First-principles data

| crystal | symmetry | system | method | remark | result | lab value |
|---|---|---|---|---|---|---|
| Hg3 Mg1 Te5 Zn1 | No. 44 | - | DFT (PBEsol) | - | mean atomic volume 33 Å^3/atom | - |
| ordered CdTe$_{0.25}$Se$_{0.75}$ | No. 215 | with the lattice vectors of Hg$_{4}$TeSe$_{3}$ | DFT (PBEsol) | - | G$_{H}$ 15.52 GPa; Young's modulus (Voigt–Reuss–Hill average) 41.66 GPa; single-crystal elastic constant C11 56.68 GPa; single-crystal elastic constant C12 37.74 GPa; single-crystal elastic constant C44 21.60 GPa | - |
| Hg2 Mg1 Te4 Zn1 | No. 25 | - | DFT (PBEsol) | - | lowest optical-branch frequency at the BZ center (negative for an imaginary mode) 19.21 cm⁻¹ | - |
| As1 Br1 Na4 | No. 139 | -3% biaxial strain parallel to (001) | vdW-DF-C09 | - | mean atomic volume 27 Å^3/atom | - |
| Ba1 Hf1 Nb1 O6 Sr1 | No. 47 | - | DFT (PBE) | - | ρ$_{calc}$ 6.989 g/cm3; average distance from each atom to its closest neighbor 2.221 angstrom; a 4.126 angstrom; lattice constant b 5.833 angstrom; c lattice constant 5.848 angstrom; average of the 5 shortest interatomic distances from the Nb site 2.046 angstrom | - |
| Hf2 O8 Si1 Ti1 | No. 119 | - | HSE06 hybrid DFT | - | computed bandgap energy 5.6 eV | - |
| Fe4 Li1 Na3 Se8 | No. 1 | - | DFT (PBE) | - | ρ$_{calc}$ 3.707 g/cm3; average distance from each atom to its closest neighbor 2.464 angstrom; a 6.734 angstrom; lattice constant b 7.000 angstrom; c lattice constant 8.849 angstrom; average first-shell bond length around the Se site 2.428 angstrom | - |
| Al1 As4 B3 | No. 187 | - | PBE+D3(BJ) | - | ρ$_{calc}$ 3.817 g/cm3; average distance from each atom to its closest neighbor 2.073 angstrom; a 3.591 angstrom; average of the 3 shortest interatomic distances from the As site 2.073 angstrom | - |
| K5 Mn3 O6 | No. 122 | - | PBE+U | - | heat of formation -1.7 eV atom⁻¹ | - |
| Cd1 Hg1 Se1 Te1 | No. 25 | -4.5% biaxial strain parallel to (010), zero out-of-plane strain | r2SCAN+SOC | doubtful: the gap is so narrow that the bands may be crossed or inverted | computed direct gap E$_{g}$,dir 0.092 eV | - |
| C1 Ge5 Si5 Sn1 | No. 6 | +1% uniaxial strain parallel to [100] | r2SCAN meta-GGA | - | density of states N(E) averaged over approximately E$_{F}$ ± 0.4 eV 0.085 states/eV per atom; E(ε) − E(0) 0.863 meV/atom; uniaxial stress σ (positive in tension) 1.407 GPa | - |
| Fe2 Ni1 Ru1 | No. 10 | - | DFT (PBEsol) | - | net magnetization 1.1 Bohr magnetons per atom | - |
| In1 N5 Sb1 Sc5 | No. 156 | - | r2SCAN+rVV10 | - | computed bandgap energy 0.0 eV | - |
| NbTe2 | - | sheet | DFT (PBE) | - | E$_{vac}$ − E$_{F}$ 4.6 eV | - |
| Al2 In1 N5 Sc2 | No. 166 | +1.5% biaxial strain parallel to (0001) | DFT (PBEsol) | - | mean atomic volume 11 Å^3/atom | - |
| In2CuP | Cmcm | - | DFT (PBEsol) | - | ρ$_{calc}$ 6.658 g/cm3; average distance from each atom to its closest neighbor 2.512 angstrom; a 11.42 angstrom; lattice constant b 5.712 angstrom; c lattice constant 4.959 angstrom; average of the 13 shortest interatomic distances from the In site 3.269 angstrom | - |
| O6 Ru1 Sr2 Zr1 | No. 87 | +1% biaxial strain parallel to (001) | MACE-MPA-0 (machine-learned potential) | - | mean atomic volume 14 Å^3/atom | - |
| ordered Hf$_{0.5}$Ti$_{0.5}$O$_{2}$ | No. 12 | - | r2SCAN meta-GGA | doubtful: it includes the strain energy of another functional's geometry | heat of formation -3.5 eV atom⁻¹ | HfTiO4 (orthorhombic alpha-PbO2 type, disordered, Pbcn): formation enthalpy = -2034 kJ/mol (powder, 298 K, oxide-melt solution calorimetry with tabulated oxide enthalpies) |
| Mo1 Si6 W2 | No. 69 | +0.8% uniaxial strain parallel to [010] | PET-OMAD-S (machine-learned potential) | - | mean atomic volume 13 Å^3/atom | - |
| elpasolite Cs$_{2}$LiYCl$_{6}$ | No. 225 | - | DFT (PBEsol) | - | a 10.35 angstrom; ρ$_{calc}$ 3.439 g/cm3; average distance from each atom to its closest neighbor 2.790 angstrom | a = 10.479 Å (elpasolite (cubic K2NaAlF6 type), powder X-ray diffraction), density = 3.31 g/cm³ |
| Cd1 Cu2 Mg1 O4 | No. 6 | - | r2SCAN+rVV10 | - | density of states N(E) averaged over approximately E$_{F}$ ± 0.2 eV 0.329 states/eV per atom; near-E$_{F}$ spin polarization -99.78 %; maximum site-projected spin moment 0.673 Bohr magnetons | - |
| Mg1 O4 Si1 Zn1 | No. 24 | +1.5% uniaxial strain parallel to [010] | DFT (PBEsol) | - | a 6.493 angstrom; lattice constant b 6.933 angstrom; c lattice constant 7.083 angstrom; ρ$_{calc}$ 3.786 g/cm3; average distance from each atom to its closest neighbor 1.739 angstrom; smallest first-neighbour distance of silicon 1.645 angstrom | - |
| layered hexagonal AlN | - | initial structure: P63/mmc | r2SCAN0 | - | computed direct gap E$_{g}$,dir 5.790 eV | AlN (F-43m): smallest direct gap = 5.93 eV (film, spectroscopic ellipsometry) |
| As1 Ga1 P2 Sb2 | No. 156 | - | DFT-LDA | - | ρ$_{calc}$ 4.720 g/cm3; average distance from each atom to its closest neighbor 2.494 angstrom; a 3.834 angstrom; c lattice constant 12.44 angstrom; average of the 4 shortest interatomic distances from the Sb site 2.764 angstrom | - |
| Te1 Y1 | No. 194 | - | SCAN | - | density of states N(E) averaged over approximately E$_{F}$ ± 0.2 eV 0.668 states/eV per atom; mean carrier speed at the Fermi energy 3.907 10⁵ m/s | - |
| C1 Ge2 Pb1 Si2 | No. 44 | - | DFT-LDA | - | bulk modulus 92 GPa | - |
| I6 Ti1 Zn1 | No. 148 | - | PET-MAD-S 1.6 (machine-learned potential) | - | G$_{H}$ 12.85 GPa; Young's modulus (Voigt–Reuss–Hill average) 32.84 GPa; single-crystal elastic constant C11 39.04 GPa; single-crystal elastic constant C12 12.98 GPa; single-crystal elastic constant C13 15.81 GPa; single-crystal elastic constant C33 59.29 GPa | - |
| PHF2 | P212121 | -0.75% biaxial strain in the (001) plane | HSE06@PBE | - | computed bandgap energy 4.2 eV | - |
| As1 P1 V1 | No. 62 | - | DFT (PBE) | - | mean atomic volume 14 Å^3/atom | - |
| Li2 Mn3 Ni1 O8 | No. 166 | -1% biaxial strain parallel to (0001) | SevenNet-l3i5+D3(BJ) (machine-learned potential) | not the ground state | E(ε) − E(0) 1.525 meV/atom; average in-plane stress (tensile positive) -2.487 GPa | - |
| As3 Br3 Te2 W4 | No. 6 | - | PBE+D3(BJ) | - | heat of formation 0.0 eV atom⁻¹ | - |
| Mg2 S1 Te2 Zn1 | No. 156 | - | HSEsol | - | computed direct gap E$_{g}$,dir 1.375 eV | - |